Computed values

monoclinic Al₃GaPAs₃ (space group Pm, No. 6) by DFT-r2SCAN → bulk modulus 79 GPa
tetragonal AlGaCu₄TiSc (space group P4/mmm, No. 123) by DFT-PBEsol → bulk modulus 134 GPa
tetragonal Ag₂Sr₄N (space group I4/mmm, No. 139) by PET-OMat-S (machine-learned potential) → bulk modulus 29 GPa
cubic BiIrTi₆ (space group Pm3̄, No. 200) by PET-OMat-S (machine-learned potential) → bulk modulus 134 GPa
InAl4As4Sb (space group Imm2) by DFT-PBEsol → bulk modulus 64 GPa
hexagonal AlCuCa (space group P6̄m2, No. 187) by DFT-PBEsol → bulk modulus 51 GPa
trigonal Ge₂SnS₃Se₃ (space group P3m1, No. 156) by rVV10 → bulk modulus 37 GPa
tetragonal AlRh₂Mg (space group P4/mmm, No. 123) by MACE-MPA-0 (machine-learned potential) → bulk modulus 144 GPa
tetragonal InPd₂Zn (space group P4/mmm, No. 123) by SevenNet-0 (machine-learned potential) → bulk modulus 123 GPa
tetragonal SnAlCuTe₄ (space group I4̄, No. 82) by DFT-PBEsol → bulk modulus 31 GPa
cubic Ga₂Gd₆CO (space group Fm3̄m, No. 225) by MACE-MPA-0 (machine-learned potential) → bulk modulus 83 GPa
trigonal Zn₂Cd₂LaBa (space group P3̄m1, No. 164) by DFT-PBEsol → bulk modulus 39 GPa
tetragonal BaZn₂GeAl (space group I4mm, No. 107) by DFT-HSE06 → bulk modulus 53 GPa
HfZrSi (space group Ima2) by PET-OMat-S (machine-learned potential) → bulk modulus 129 GPa
cubic Al₄TaHf (space group F4̄3m, No. 216) by DFT-HSE06 → bulk modulus 140 GPa
delta′-NbN (space group P63/mmc) by DFT-r2SCAN → bulk modulus 334 GPa; vs lab value: NbN (hexagonal epsilon, P63/mmc): bulk modulus 373 GPa (ceramic, 300 K, ultrasonic measurements)
cubic Al₄PN₃ (space group Pm3̄m, No. 221) by DFT-PBEsol → bulk modulus 190 GPa
monoclinic SnPbZnMgSe₄ (space group P2/m, No. 10) by SevenNet-l3i5 (machine-learned potential) → bulk modulus 56 GPa
rhombohedral PbAuAs (space group R3m, No. 160) by DFT-PBEsol → bulk modulus 38 GPa
rhombohedral BiTaLi₂O₆ (space group R3, No. 146) by DFT-PBEsol → bulk modulus 118 GPa
tetragonal Al₃Os₄Si (space group P4/mmm, No. 123) by HISS → bulk modulus 289 GPa
orthorhombic Hf₄C₃N (space group Cmmm, No. 65) by MACE-MPA-0 (machine-learned potential) → bulk modulus 294 GPa
cubic In₂Zr₆N (space group Fm3̄m, No. 225) by DFT-PBEsol → bulk modulus 123 GPa
tetragonal V₂BiYO₈ (space group I4̄m2, No. 119) by DFT-PBEsol → bulk modulus 129 GPa
tetragonal ScZn₂LiSe₄ (space group I4̄2m, No. 121) by HISS → bulk modulus 50 GPa
NaAg2TiF7 (space group Cm) by DFT-PBEsol → bulk modulus 42 GPa
hexagonal Au₃BaB₂ (space group P6/mmm, No. 191) by PET-MAD-S 1.6 (machine-learned potential) → bulk modulus 119 GPa
cubic Sc₃FeN (space group Pm3̄m, No. 221) by DFT-PBEsol → bulk modulus 111 GPa
trigonal Pd₂LaEuSb₂ (space group P3̄m1, No. 164) by DFT-r2SCAN → bulk modulus 73 GPa
orthorhombic Ga₃AlPBi₃ (space group Amm2, No. 38) by PET-OMat-S (machine-learned potential) → bulk modulus 40 GPa
tetragonal ScCaS₂ (space group P4/mmm, No. 123) by DFT-PBEsol → bulk modulus 82 GPa
tetragonal RhZrMg (space group P4/nmm, No. 129) by DFT-PBEsol → bulk modulus 89 GPa